DFT results

GeMgO₆Sc₂ (No. 164), -0.8% equibiaxial strain in (0001) / DFT (r2SCAN) / V/N: 11.9 Å³/atom
MoRu₇ (No. 35) / DFT (r2SCAN) / V/N: 13.7 Å³/atom
ordered VMo₀.₅W₀.₅ (No. 47) / DFT (PBEsol) / V/N: 14.2 Å³/atom
AlGaIn₂S₂Se₄ (No. 1) / PET-OMat-S (machine-learned potential) / V/N: 27.6 Å³/atom
CGe₃Pb₂ (No. 8), P = 2 GPa / DFT (PBEsol) / V/N: 23.1 Å³/atom
GaPS₂Se₂ (No. 1) / DFT (r2SCAN) / V/N: 24.9 Å³/atom
wurtzite GaN (P63mc), -1.2% uniaxial strain along [11-20] / PET-OMat-S (machine-learned potential) / V/N: 11.7 Å³/atom; vs measured: unstrained GaN (P63mc): volume = 11.52 Å³/atom (diffraction)
CaGa₂S₃Se (No. 1) / r²SCANh / V/N: 24.3 Å³/atom